Crystal, Symmetry, System, expt., Method, Remark, Result
alpha-dititanium trioxide, -, -, "longitudinal speed of sound = 8.523 km/s (α-Al2O3 type, 300 K, Hill average of single-crystal constants, ultrasonic pulse), transverse speed of sound = 4.543 km/s (α-Al2O3 type, 296 K, Hill average of single-crystal constants, ultrasonic pulse), Debye temperature = 691.7 K (α-Al2O3 type (trigonal), single crystal, 296 K, from elastic constants, from Hill average moduli, ultrasonic pulse)", vdW-DF2, -, longitudinal velocity of sound 8.44 km s⁻¹; speed of sound (shear) 4.39 km s⁻¹; TD 657 K
barium nickel tantalate, P3̄m1, -, -, PBE+U, -, electronic part of the relative permittivity (εel) 4.83
Cs2HfF6, P-3m1, -, -, r²SCAN+D4, without LO-TO splitting, highest Γ-point phonon frequency 582 cm^-1
magnesium dibromide, P3̄m1, -, -, revTPSS, it relaxed far from the starting structure, volume 33.9 Å^3/atom
L12 ZrRh₃, Pm3̄m, -, -, r2SCAN, -, E_coh 6.22 eV per atom
Sr₂SnS₃F₂, Pnma, -, "a = 5.936, b = 18.842, c = 5.949 Å (diffraction, on the paper's own axes)", LDA, -, unit-cell parameter a 5.814 angstrom; lattice parameter b 18.560 angstrom; c-axis lattice parameter 5.788 angstrom
brown phase BaNd₂CuO₅, -, -, volume = 14.52 Å³/atom (diffraction), r²SCAN+rVV10, -, volume 14.4 Å^3/atom
pseudo-hollandite TlCr₅Se₈, -, -, -, HSE06+D3, D3 may have made this false, formation energy -0.97 eV per atom
cubic barium difluoride, Fm3̄m, -, "a = 6.2 Å (cubic, 300 K)", r2SCAN, -, unit-cell parameter a 6.195 angstrom
chalcopyrite AGS, -, -, "a = 5.753, c = 10.28 Å (chalcopyrite)", PBEsol, -, unit-cell parameter a 5.654 angstrom; c-axis lattice parameter 10.505 angstrom
alpha-zirconium, -, -, "a = 3.229, c = 5.141 Å (hcp)", PBE, -, unit-cell parameter a 3.232 angstrom; c-axis lattice parameter 5.172 angstrom
potassium cyanide, Pmmn, -, -, revPBE+D3, -, theoretical minimum direct energy gap 5.54 eV
ReB4, P63/mmc, -, -, B3LYP, -, volume 8.1 Å^3/atom
NaSb, P21/c, on the r2SCAN+rVV10 structure, "band gap = 0.8 eV (monoclinic, approximate)", r²SCAN0, -, theoretical minimum direct energy gap 1.89 eV
rhombohedral elemental antimony, -, -, "longitudinal speed of sound = 3.14 km/s (298 K), transverse speed of sound = 1800 m/s (295 K), Debye temperature = 220 K (compiled low-temperature limit)", revPBE, -, longitudinal velocity of sound 2.98 km s⁻¹; speed of sound (shear) 1.80 km s⁻¹; TD 174 K
β-dibarium titanate, -, -, -, BLYP, -, unit-cell parameter a 6.312 angstrom; lattice parameter b 7.824 angstrom; c-axis lattice parameter 12.141 angstrom; angle β between lattice vectors a and c 117.63 deg